Computed values

thortveitite-type Sc2Si2O7; r2SCAN meta-GGA; bulk elastic modulus: 173 GPa
Ba10Cu5O17 (space group P-1); r2SCAN meta-GGA; bulk elastic modulus: 85 GPa
ordered MgSiSb0.5P1.5 (space group C2); r2SCAN meta-GGA; bulk elastic modulus: 69 GPa
Cs2SiI6 (space group Fm-3m); r2SCAN+rVV10; bulk elastic modulus: 14 GPa
SmHfF7 (space group P2_1); r2SCAN+rVV10; bulk elastic modulus: 32 GPa
Ni9O10 (space group P-1); r2SCAN meta-GGA; bulk elastic modulus: 196 GPa
MnCoSi2 (space group P2_1); DFT (PBEsol); bulk elastic modulus: 232 GPa
Mn3Co3Ga2 (space group Pmmm); r2SCAN meta-GGA; bulk elastic modulus: 100 GPa
MgNb2B6 (space group P6/mmm); r2SCAN meta-GGA; bulk elastic modulus: 226 GPa
AsTeBr (space group C2/m); r2SCAN+rVV10; bulk elastic modulus: 26 GPa
monoclinic MgWO4; r2SCAN meta-GGA; bulk elastic modulus: 150 GPa [measured: bulk modulus = 160 GPa (wolframite, powder, high-pressure x-ray diffraction)]
Sr3MgTa2O9 (space group P-3m1); r2SCAN meta-GGA; bulk elastic modulus: 155 GPa
MnNiAl2 (space group P4/mmm); r2SCAN meta-GGA; bulk elastic modulus: 112 GPa
Li2Cd2O3 (space group R-3m); r2SCAN meta-GGA; bulk elastic modulus: 122 GPa
Hf2Co (space group Fd-3m); r2SCAN meta-GGA; bulk elastic modulus: 142 GPa
Li2Mn3F8 (space group P-1); r2SCAN+U; bulk elastic modulus: 68 GPa